Computed values

Compound	Symmetry	Case	Method	Energy of formation [eV/atom]	experiment
ZnZrTe	P-3m1	-	r²SCAN+rVV10	-0.62	-
WLuN3	P212121, No. 19	-	r²SCAN+rVV10	-1.23	-
Ir2Ta4B11	P-3m1, No. 164	treated as non-magnetic	GGA-PBE	-0.47	-
NaMgAlF6	C2/m	-	r²SCAN	-3.68	-
CdK2SiS4	I-42m, No. 121	-	HSEsol	-1.09	-
ZnKSb	P63/mmc, No. 194	-	HSEsol	-0.47	-
TaTiNa2O5F	Pc, No. 7	-	r²SCAN	-3.02	-
ZnFe3	Pm-3m, No. 221	-	r²SCAN	0.01	-
NiScSi	Imm2, No. 44	-	r²SCAN	-0.89	-
Tl2Y3	P4/mbm, No. 127	-	r²SCAN	-0.45	-
CuIrS3	Cmc21	-	r²SCAN	-0.47	-
PtK2Se2	Immm, No. 71	-	r²SCAN+rVV10	-1.06	-
NdH9B2	Cm, No. 8	-	r²SCAN	-0.33	-
Mg2SO7Te	P1, No. 1	-	r²SCAN	-1.96	-
Rb2PtBr6	P-3m1	-	r²SCAN+rVV10	-1.13	-
Nb2SiB2	P63/mmc, No. 194	treated as non-magnetic	r²SCAN	-0.69	-
BiMn2Ba2Sb3	Imm2, No. 44	-	r²SCAN+rVV10	-0.80	-
TiRbF4	P4/mmm, No. 123	-	HSE	-3.44	-
rubidium perchlorate	F-43m, No. 216	-	GGA-PBE	-0.62	RbClO4 (Pnma): formation enthalpy -437.2 kJ/mol, or -0.7552 eV/atom (298.15 K, evaluated thermochemical table)
PdRhNiMn5	Immm, No. 71	-	r²SCAN	-0.29	-
FeCaF5	C2/c, No. 15	-	r²SCAN+U+rVV10	-3.31	-
CeTcSi2	P-1	-	GGA-PBE	-0.67	-
Li9Pd2O4F5	Immm	-	r²SCAN+rVV10	-2.34	-
InCu2Ca	Fm-3m, No. 225	-	r²SCAN	-0.14	-
Ca2VCl6	R-3	-	GGA-PBE	-2.02	-
Be2Eu3Si4	P-62m, No. 189	-	r²SCAN	-0.56	-
Sc7NiCl12	R-3, No. 148	-	r²SCAN+U	-2.03	-
GaCs2SbF6	C2/m, No. 12	treated as non-magnetic	r²SCAN	-2.68	-
AlVB	Cmcm, No. 63	-	r²SCAN	-0.58	-
CoTa3B6	Amm2, No. 38	-	GGA-PBE	-0.63	-
Zn2MnPI3	Pmm2	-	r²SCAN	-0.56	-
ordered CsInBr2.5Cl0.5	I4mm, No. 107	-	r²SCAN+rVV10	-1.47	-